First-principles data

DFT (LDA) run on tetragonal MgAl2Se4 (space group I-42m, No. 121), Te on the Se site, 1 out of 20 finished: theoretical widest gap near the Fermi level = 1.720 eV, theoretical gap between filled and empty levels = 1.720 eV
HSEsol run on (11-20) monoclinic BeZnS2 surface (space group Cm, No. 8), 5.4 Å thick layer finished: theoretical band gap = 3.38 eV
DFT-r2SCAN run on cubic Zr6AgIn (space group Pm-3, No. 200), neutral In-site vacancy, periodic cell with 32 atoms finished: mean outward shift of the defect site's first shell of neighbours = -0.004 Å, largest shift of a host atom = 0.004 Å
BEEF-vdW run on orthorhombic TiCo5 (space group Cmmm, No. 65) (remark: doubtful) finished: density of states within about 0.2 eV of the Fermi level = 0.953 states/eV per atom, spin polarisation near the Fermi level = -52.05 %, largest spin moment on one atom = 1.445 μB
r²SCAN+SOC run on (1 1 0) orthorhombic Zr3RhN surface (space group Cmcm, No. 63), 9.4 Å thick layer finished: density of states within about 0.2 eV of the Fermi level = 0.811 states/eV per atom
DFT-HSE06 run on trigonal Sr3TaAl2O9 (space group P-3m1, No. 164), Ca on the Sr site (site 2 of 2), 1 out of 9 finished: substitution energy = 0.16 eV
DFT-HSE06 run on Ba2Zn4In3Sn (space group C222), Co substituting for Zn (site 2 of 3), 1 in 12 (remark: doubtful) finished: net spin moment of the cell = 2.003 μB
DFT (LDA) run on (1 0 0) tetragonal CaLa2O2 surface (space group I4/mmm, No. 139), 8.2 Å thick layer finished: surface energy = 0.66 J/m2
DFT-HSE06 run on BaPtS6 (space group P-1), neutral Pt-on-S antisite (next to 1 Pt and 1 S), 24-atom cell, from the pure elements (remark: doubtful: it includes the strain energy of another functional's geometry) finished: formation energy = 1.60 eV
r²SCAN+rVV10 run on orthorhombic IrSbS (space group Pca2_1, No. 29) finished: volume = 18.5 Å³/atom [expt.: volume = 18.23 Å³/atom (diffraction)]
DFT-PBEsol run on hexagonal Hf3Zr3GaBi2 (space group P-62m, No. 189) finished: bulk modulus = 116 GPa
DFT-PBEsol run on (1 1 0) tetragonal MgLa4Cu surface (space group P4/mmm, No. 123), 10.4 Å thick layer finished: theoretical band gap = 0.00 eV
r²SCAN+rVV10 run on (1 1 0) tetragonal IrNi3 surface (space group P4/mmm, No. 123), 7.3 Å thick layer finished: density of states within about 0.2 eV of the Fermi level = 1.147 states/eV per atom, spin polarisation near the Fermi level = -54.65 %, largest spin moment on one atom = 1.069 μB
MACE-MPA-0+D3(BJ) (machine-learned potential) run on monoclinic InSeS (space group Cm, No. 8) finished: shear modulus (Hill average) = 13.08 GPa, Young's modulus (Hill average) = 34.30 GPa, Poisson's ratio (Hill average) = 0.311
DFT-r2SCAN run on (11-20) WC-type ruthenium monoboride surface, 8.5 Å thick layer finished: surface energy = 3.14 J/m2
r²SCAN+rVV10 run on (10-10) hexagonal rubidium nickel tribromide surface (space group P6_3/mmc, No. 194), 6.3 Å thick layer (remark: not the ground state) finished: ionization potential = 5.40 eV
vdW-DF2 run on Sr3CaS4 (space group P4/mmm), (110) surface, 14.7 Å film (remark: doubtful: it includes the strain energy of another functional's geometry) finished: surface energy = 0.47 J/m2
DFT (LDA) run on Fe6Al2B (space group P-62m) (remark: doubtful: it includes the strain energy of another functional's geometry) finished: formation energy = -0.22 eV/atom
SevenNet-0 (machine-learned potential) run on monoclinic YNb2O6 (space group C2/m, No. 12) (remark: without LO-TO splitting) finished: highest zone-center phonon = 662 cm-1
r²SCAN+rVV10 run on D019 Ti3In finished: density of states within about 0.4 eV of the Fermi level = 1.121 states/eV per atom
DFT (LDA) run on Rh8CoNi (space group P2/m) finished: magnetic moment = 0.25 μB/atom
DFT-PBEsol run on InAl4As4Sb (space group R3m) finished: hole mass (harmonic mean over directions) = 0.219 m_e, shear modulus (Hill average) = 33.81 GPa, Young's modulus (Hill average) = 86.19 GPa, elastic constant C11 = 114.6 GPa, elastic constant C12 = 40.62 GPa
DFT-HSE06 run on trigonal GaAl2AsSb2 (space group P3m1, No. 156), Zn on the Al site (site 1 of 4), 1 out of 16 finished: theoretical widest gap near the Fermi level = 0.585 eV, theoretical gap between filled and empty levels = 0.000 eV
DFT-HSE06 run on ScTi5N6 (space group C2/m), C substituting for N (site 2 of 2), 1 in 24 (remark: doubtful: it includes the strain energy of another functional's geometry) finished: substitution energy = 1.51 eV
HSEsol run on Y5PdIn4 (space group P4/mmm), (101) surface, 10.3 Å film finished: density of states within about 0.2 eV of the Fermi level = 0.603 states/eV per atom
HISS run on In4GaPSb4 (space group Cm), (010) surface, 6.7 Å film finished: theoretical smallest direct gap = 1.215 eV
MGGAC run on (1 0 0) orthorhombic Zr3SiN surface (space group Cmcm, No. 63), 5.1 Å thick layer finished: work function = 3.38 eV
GAM run on trigonal Ti5TaAl2C4 (space group P-3m1, No. 164), neutral C-site vacancy (next to 6 Ti), 48-atom supercell, referenced to the pure elements (remark: doubtful: it includes the strain energy of another functional's geometry) finished: formation energy = 1.05 eV
DFT-HSE06 run on CsHSe (space group P21/m), (110) surface, 10.8 Å film finished: theoretical band gap = 3.60 eV
DFT-HSE06 run on AgZn2Ga (space group P4/mmm), Cu substituting for Zn, 1 in 16 (remark: doubtful) finished: substitution energy = -0.21 eV
DFT (LDA) run on triclinic B2TeSeS2 (space group P-1, No. 2) finished: volume = 22.3 Å³/atom
PET-OMat-S (machine-learned potential) run on tetragonal BeAg2SnSe4 (space group I-4, No. 82) finished: volume = 25.2 Å³/atom